First-principles data

Q: What does SevenNet-l3i5 (machine-learned potential) give for LuInSc2Tl4Se8 in C2/m (at 2 GPa)?
A: The mean atomic volume is 26.3 Å³ per atom.

Q: What does DFT (r2SCAN) give for ruthenium cobalt nickel silicide (RuCoNi2Si8) in R-3m, no. 166?
A: The mean atomic volume is 13.3 Å³ per atom.

Q: What does hybrid DFT (HSE06) give for TaNi7 in P-6m2?
A: The mean atomic volume is 11.2 Å³ per atom.

Task: estimate the PET-OMat-S (machine-learned potential) result for calcium rhenium antimonide (CaReSb2) in P4/nmm, no. 129.
Answer: mean atomic volume 24.4 Å³ per atom

Task: estimate the SevenNet-0 (machine-learned potential) result for ZnCd5Se3Te3 in Pm, no. 6.
Answer: mean atomic volume 31.9 Å³ per atom

Q: What does DFT (r2SCAN) give for cesium silver bismuth chloride double perovskite ((001) biaxial strain, ε = -1.5%)?
A: The mean atomic volume is 31.0 Å³ per atom.
In the lab, unstrained Cs2AgBiCl6 (Fm-3m) shows a volume of 31.43 Å³/atom (293 K, diffraction).

Task: estimate the SOGGA result for B19 TiPd.
Answer: mean atomic volume 14.9 Å³ per atom
Experimentally, TiPd (Pm-3m) has a volume of 16.08 Å³/atom (diffraction).

Task: estimate the OFR2 result for LiPd2 intermetallic in Fd-3m, no. 227.
Answer: mean atomic volume 16.2 Å³ per atom